TeSe5 (C2) / GGA-PBEsol / lattice constant a 12.62 Å / lattice constant b 4.055 Å / lattice constant c 7.081 Å / density 5.745 g/cm³ / mean distance to the nearest neighbour 2.487 Å / β of the conventional cell 123.6 °
In₂CS (R3m) / GGA-PBEsol / lattice constant a 3.790 Å / lattice constant c 19.80 Å
ordered Hf₀.₈Ti₀.₂S₂ (C2/m) / PBE+D3(BJ) / lattice constant a 30.77 Å / lattice constant b 3.559 Å / lattice constant c 5.712 Å / density 5.748 g/cm³ / mean distance to the nearest neighbour 2.496 Å / β of the conventional cell 90.04 °
MgCd₂O₃ (P3m1) / GGA-PBEsol / lattice constant a 3.438 Å / lattice constant c 8.655 Å / density 5.569 g/cm³ / mean distance to the nearest neighbour 2.081 Å / shortest distance between two atoms 1.949 Å
MnP-type NiSi (Pnma), Al substituting for Si, 1 in 16 / r²SCAN (remark: doubtful: the k-mesh, or the interpolation on it, may be too coarse) / lattice constant a 5.117 Å / lattice constant b 3.357 Å / lattice constant c 5.562 Å
zinc blende Si₀.₅Ge₀.₅ (F4̄3m), In_Si, 3.7% In doping / GGA-PBEsol / lattice constant a 5.560 Å / mean distance from the doped site to its 4 nearest neighbours 2.546 Å / change in volume per atom 1.063 %
InGaNSb (R3m) / GGA-PBEsol / lattice constant a 3.877 Å / lattice constant c 19.77 Å
FeCu₄Al₅ (P4/mmm), Ru_Fe, 1/4 substitution / GGA-PBEsol / lattice constant a 2.947 Å / lattice constant c 14.59 Å / mean distance from the doped site to its 8 nearest neighbours 2.504 Å / change in volume per atom 0.867 %
CoCu (P-3m1), Ag substituting for Cu (next to 3 Co and 9 Cu), 8.33% Ag / GGA-PBE / lattice constant a 2.541 Å / lattice constant c 12.59 Å / mean distance from the doped site to its 12 nearest neighbours 2.602 Å / change in volume per atom 2.305 %
AuPS4 (I-4), Hg substituting for Au, 1 in 4 / r²SCAN (remark: doubtful) / lattice constant a 6.424 Å / lattice constant c 6.900 Å
Cu (Fm-3m), Si substituting for Cu, 1 in 27 / GGA-PBEsol / lattice constant a 3.581 Å / mean distance from the doped site to its 12 nearest neighbours 2.529 Å / change in volume per atom 0.179 %
BiSbSe₂Te (P2/m), P_Se (next to 1 Bi and 2 Sb), 25% P doping / PBE+D3(BJ) / lattice constant a 7.140 Å / lattice constant b 4.074 Å / lattice constant c 9.839 Å / mean distance from the doped site to its 3 nearest neighbours 2.706 Å / change in volume per atom -4.615 %
ordered Sn₀.₂₅Si₀.₇₅O₂ (Cmmm), Sb_Si (site 2 of 2), 1/6 substitution / r²SCAN / lattice constant a 6.214 Å / lattice constant b 6.450 Å / lattice constant c 5.775 Å / mean distance from the doped site to its 6 nearest neighbours 2.066 Å / change in volume per atom 9.398 %
AgAu (P4/mmm) / GGA-PBEsol / lattice constant a 2.854 Å / lattice constant c 4.120 Å / density 15.08 g/cm³ / mean distance to the nearest neighbour 2.854 Å / shortest distance between two atoms 2.854 Å
cubic SrTiO₃, vanadium-on-Ti substitution, 12.5% V doping / GGA-PBEsol / lattice constant a 3.886 Å / mean distance from the doped site to its 6 nearest neighbours 1.908 Å / change in volume per atom -0.735 %
Ti₃Mo₃Al₂C₄ (P3m1), Mn_Mo (site 1 of 3), 16.7% Mn doping / GGA-PBE / lattice constant a 3.051 Å / lattice constant c 18.46 Å / mean distance from the doped site to its 3 nearest neighbours 1.939 Å / change in volume per atom -1.111 %
ZnSnO3 (P-1), Ta substituting for Sn, 1 in 6 / GGA-PBE / lattice constant a 3.288 Å / lattice constant b 6.200 Å / lattice constant c 6.752 Å / mean distance from the doped site to its 6 nearest neighbours 2.056 Å / change in volume per atom 1.053 %
In₂GaAl₃N₆ (P31m), Ge_Al, 1/9 substitution / GGA-PBE / lattice constant a 5.705 Å / lattice constant c 5.393 Å / mean distance from the doped site to its 4 nearest neighbours 1.961 Å / change in volume per atom 1.263 %
ZrCoBi (F-43m) / GGA-PBEsol / lattice constant a 6.140 Å / density 10.30 g/cm³ / mean distance to the nearest neighbour 2.659 Å / mean distance from Bi to its 4 nearest neighbours 2.659 Å [experiment: a = 6.174 Å (polycrystal, X-ray diffraction)]
WMoSe4 (P-6m2), Cr substituting for Mo, 1 in 4 / PBE+D3(BJ) (remark: doubtful) / lattice constant a 3.269 Å / lattice constant c 12.74 Å / mean distance from the doped site to its 6 nearest neighbours 2.452 Å / change in volume per atom -0.854 %
Fe2Ga3Al3 (P2/m) / GGA-PBE / lattice constant a 6.275 Å / lattice constant b 6.482 Å / lattice constant c 6.285 Å
AlOCl (Pmmn), F_O, 1/8 substitution / r2SCAN+D3(BJ) / lattice constant a 3.166 Å / lattice constant b 3.519 Å / lattice constant c 8.121 Å / mean distance from the doped site to its 4 nearest neighbours 2.226 Å / change in volume per atom 3.164 %
HfTiSi₂O₈ (I4̄m2) / GGA-PBE / lattice constant a 6.501 Å / lattice constant c 5.964 Å / density 5.409 g/cm³ / mean distance to the nearest neighbour 1.710 Å / mean distance from Si to its 4 nearest neighbours 1.637 Å
Mo₂GaC MAX phase, with -0.75% equibiaxial strain parallel to (0001) in the ordered crystal's frame / GGA-PBEsol / lattice constant a 3.013 Å / lattice constant c 13.18 Å [experiment: unstrained Mo2GaC (P63/mmc): a = 3.01, c = 13.18 Å (powder)]
In6Se5S (Cm) / PBE+D3(BJ) / lattice constant a 11.84 Å / lattice constant b 4.111 Å / lattice constant c 13.43 Å / density 6.062 g/cm³ / mean distance to the nearest neighbour 2.661 Å / β of the conventional cell 110.8 °
WNiSi (Amm2), Au_Ni (next to 6 Si), 8.33% Au doping / GGA-PBEsol / lattice constant a 7.631 Å / lattice constant b 4.824 Å / lattice constant c 8.105 Å / mean distance from the doped site to its 6 nearest neighbours 2.474 Å / change in volume per atom 2.036 %
SiO2 (R32), Al substituting for Si, 1 in 9 / GGA-PBE / lattice constant a 8.151 Å / lattice constant c 7.938 Å / mean distance from the doped site to its 4 nearest neighbours 1.753 Å / change in volume per atom 2.507 %
ordered Ge₀.₂₅Si₀.₇₅O₂ (Immm) / GGA-PBE / lattice constant a 5.497 Å / lattice constant b 6.050 Å / lattice constant c 6.104 Å / density 4.660 g/cm³ / mean distance to the nearest neighbour 1.789 Å / mean distance from Si to its 6 nearest neighbours 1.808 Å
BiSb₃Se₆ (Cm), Si_Sb (site 1 of 3), 1/9 substitution / rev-vdW-DF2 / lattice constant a 7.012 Å / lattice constant b 4.059 Å / lattice constant c 19.20 Å / mean distance from the doped site to its 6 nearest neighbours 2.736 Å / change in volume per atom -1.566 %
In3GaSe2S2 (P3m1), Cd substituting for In (next to 1 In and 3 S), 1 in 12 / PBE+D3(BJ) / lattice constant a 3.908 Å / lattice constant c 15.87 Å / mean distance from the doped site to its 4 nearest neighbours 2.598 Å / change in volume per atom -1.063 %
ordered Sb₂Se₀.₅Te₂.₅ (P1̄) / r2SCAN+D3(BJ) / lattice constant a 4.235 Å / lattice constant b 7.329 Å / lattice constant c 10.54 Å
ZrTi₃NbN₅ (I4mm), S_N (next to 1 Nb and 5 Ti), 20% S doping / r²SCAN / lattice constant a 3.101 Å / lattice constant c 24.57 Å / mean distance from the doped site to its 6 nearest neighbours 2.573 Å / change in volume per atom 13.74 %